Relaxed structures from a DFT study of Cu on Mo's site in MoS2 (P63/mmc)

They can include metastable forms and reference structures, such as a clean host or a free molecule. Learned potentials proposed many of the starting structures, and made any amorphous part.

A periodic cell (CuMo17S36, charge -2, net moment 3 μB), relaxed in HSE06 with forces of up to 0.24 eV/Å left:
54
Lattice="9.5196 0 0 4.7598 8.2442 0 0 0 12.4361" pbc="T T T"
S 1.689 0.854 1.548
S 4.785 0.901 1.54
S 7.901 0.921 1.58
S 3.12 3.651 1.604
S 6.329 3.683 1.586
S 9.508 3.726 1.592
S 4.752 6.423 1.592
S 7.957 6.4 1.564
S 11.092 6.43 1.566
Cu 9.564 1.535 3.064
Mo 3.242 1.778 3.108
Mo 6.284 1.854 3.109
Mo 4.733 4.58 3.112
Mo 7.889 4.612 3.123
Mo 11.056 4.643 3.122
Mo 6.411 7.282 3.105
Mo 9.526 7.333 3.114
Mo 12.648 7.315 3.107
S 1.662 0.874 4.641
S 7.929 0.939 4.608
S 3.125 3.647 4.625
S 6.324 3.678 4.644
S 4.753 6.429 4.625
S 4.784 0.903 4.681
S 9.508 3.752 4.669
S 7.949 6.414 4.665
S 11.099 6.442 4.662
S 3.174 1.838 7.791
S 6.348 1.839 7.792
S 9.521 1.84 7.79
S 4.758 4.588 7.79
S 7.935 4.586 7.789
S 11.105 4.586 7.788
S 6.346 7.335 7.791
S 9.521 7.336 7.792
S 12.694 7.338 7.79
Mo 1.591 0.925 9.328
Mo 4.764 0.926 9.329
Mo 7.938 0.927 9.328
Mo 3.175 3.674 9.327
Mo 6.35 3.675 9.327
Mo 9.523 3.675 9.327
Mo 4.763 6.422 9.327
Mo 7.936 6.42 9.327
Mo 11.111 6.42 9.327
S 3.173 1.839 10.865
S 6.349 1.839 10.865
S 9.522 1.84 10.866
S 4.759 4.587 10.864
S 7.934 4.585 10.865
S 11.106 4.586 10.866
S 6.347 7.334 10.864
S 9.521 7.333 10.863
S 12.693 7.335 10.864

A periodic cell (CuMo17S36, charge -2, net moment 3 μB), relaxed in DD-RSH-CAM with forces of up to 0.14 eV/Å left:
54
Lattice="9.5196 0 0 4.7598 8.2442 0 0 0 12.4361" pbc="T T T"
S 1.718 0.835 1.513
S 4.786 0.905 1.546
S 7.862 0.899 1.532
S 3.113 3.658 1.616
S 6.335 3.691 1.596
S 9.511 3.701 1.636
S 4.748 6.426 1.594
S 7.972 6.374 1.567
S 11.08 6.413 1.574
Cu 9.559 1.502 2.99
Mo 3.247 1.779 3.104
Mo 6.29 1.857 3.103
Mo 4.732 4.582 3.118
Mo 6.431 7.272 3.096
Mo 9.525 7.33 3.12
Mo 12.635 7.315 3.101
Mo 7.89 4.61 3.152
Mo 11.053 4.647 3.151
S 1.643 0.889 4.612
S 7.945 0.953 4.59
S 3.131 3.645 4.635
S 4.753 6.443 4.617
S 4.787 0.912 4.674
S 6.315 3.674 4.655
S 9.511 3.791 4.726
S 7.947 6.426 4.679
S 11.1 6.456 4.671
S 3.173 1.838 7.791
S 6.349 1.839 7.792
S 9.521 1.839 7.791
S 4.758 4.589 7.79
S 7.935 4.586 7.787
S 11.105 4.587 7.786
S 6.346 7.336 7.791
S 9.521 7.337 7.792
S 12.693 7.339 7.79
Mo 1.591 0.926 9.329
Mo 4.764 0.928 9.329
Mo 7.938 0.927 9.329
Mo 3.175 3.674 9.326
Mo 6.35 3.675 9.326
Mo 9.523 3.675 9.325
Mo 4.763 6.423 9.327
Mo 7.936 6.42 9.326
Mo 11.111 6.421 9.326
S 3.174 1.84 10.865
S 6.349 1.841 10.865
S 9.522 1.841 10.865
S 4.758 4.587 10.863
S 7.935 4.585 10.863
S 11.105 4.586 10.864
S 6.347 7.333 10.864
S 9.521 7.333 10.862
S 12.693 7.336 10.865

A periodic cell (CuMo17S36, charge -4, net moment 3 μB), relaxed in DD-RSH-CAM with forces of up to 0.29 eV/Å left:
54
Lattice="9.5196 0 0 4.7598 8.2442 0 0 0 12.4361" pbc="T T T"
S 4.772 0.908 1.545
S 7.968 6.426 1.536
S 11.103 6.423 1.548
S 1.649 0.873 1.553
S 7.891 0.889 1.597
S 3.19 3.672 1.581
S 6.375 3.654 1.588
S 9.516 3.729 1.556
S 4.764 6.447 1.593
Mo 3.25 1.823 3.1
Mo 6.302 1.799 3.106
Cu 9.955 2.078 3.089
Mo 4.775 4.589 3.102
Mo 11.135 4.643 3.1
Mo 7.929 4.658 3.1
Mo 6.425 7.281 3.1
Mo 9.521 7.325 3.102
Mo 12.635 7.309 3.107
S 1.639 0.877 4.638
S 7.879 0.88 4.629
S 3.188 3.672 4.621
S 6.376 3.656 4.616
S 9.515 3.719 4.637
S 4.767 6.445 4.614
S 4.766 0.906 4.662
S 7.967 6.425 4.667
S 11.1 6.416 4.657
S 3.17 1.832 7.794
S 6.347 1.829 7.791
S 9.509 1.827 7.788
S 4.751 4.577 7.79
S 7.931 4.579 7.795
S 11.104 4.577 7.793
S 6.344 7.328 7.794
S 9.512 7.327 7.791
S 12.69 7.331 7.791
Mo 1.583 0.923 9.323
Mo 4.764 0.918 9.324
Mo 7.931 0.917 9.323
Mo 3.172 3.664 9.323
Mo 6.345 3.665 9.323
Mo 9.522 3.66 9.323
Mo 4.76 6.413 9.323
Mo 7.932 6.413 9.323
Mo 11.107 6.417 9.322
S 3.169 1.831 10.852
S 6.348 1.828 10.856
S 9.509 1.827 10.858
S 4.752 4.576 10.856
S 7.93 4.578 10.851
S 11.105 4.578 10.852
S 6.344 7.328 10.852
S 9.514 7.324 10.854
S 12.69 7.33 10.854

A periodic cell (CuMo17S36, charge -3, atomic moments summing to 1.6 μB), relaxed in r2SCAN+rVV10 with forces of up to 0.19 eV/Å left:
54
Lattice="9.5196 0 0 4.7598 8.2442 0 0 0 12.4361" pbc="T T T"
S 4.755 0.902 1.523
S 7.944 6.424 1.536
S 11.094 6.417 1.533
S 1.62 0.884 1.564
S 7.892 0.897 1.563
S 3.16 3.649 1.564
S 6.366 3.654 1.563
S 9.509 3.733 1.551
S 4.762 6.4 1.567
Cu 9.508 1.399 3.124
Mo 3.223 1.809 3.109
Mo 6.274 1.813 3.11
Mo 4.761 4.568 3.107
Mo 7.945 4.635 3.099
Mo 11.098 4.617 3.102
Mo 6.391 7.273 3.113
Mo 9.514 7.328 3.107
Mo 12.651 7.267 3.111
S 3.156 3.651 4.649
S 6.371 3.656 4.645
S 9.509 3.705 4.636
S 1.63 0.875 4.667
S 4.755 0.899 4.695
S 7.883 0.887 4.668
S 4.762 6.396 4.657
S 7.949 6.414 4.678
S 11.092 6.408 4.681
S 3.171 1.826 7.767
S 6.347 1.824 7.768
S 9.519 1.829 7.769
S 4.759 4.574 7.766
S 7.934 4.573 7.766
S 11.102 4.573 7.764
S 6.344 7.32 7.769
S 9.52 7.322 7.769
S 12.692 7.324 7.766
Mo 1.589 0.91 9.326
Mo 4.76 0.914 9.328
Mo 7.936 0.912 9.328
Mo 3.173 3.66 9.328
Mo 6.348 3.659 9.327
Mo 9.521 3.665 9.33
Mo 4.759 6.408 9.329
Mo 7.933 6.407 9.328
Mo 11.111 6.404 9.328
S 3.17 1.825 10.889
S 6.348 1.823 10.89
S 9.52 1.827 10.887
S 4.76 4.572 10.889
S 7.931 4.573 10.889
S 11.105 4.573 10.891
S 6.345 7.323 10.887
S 9.521 7.32 10.887
S 12.692 7.324 10.889
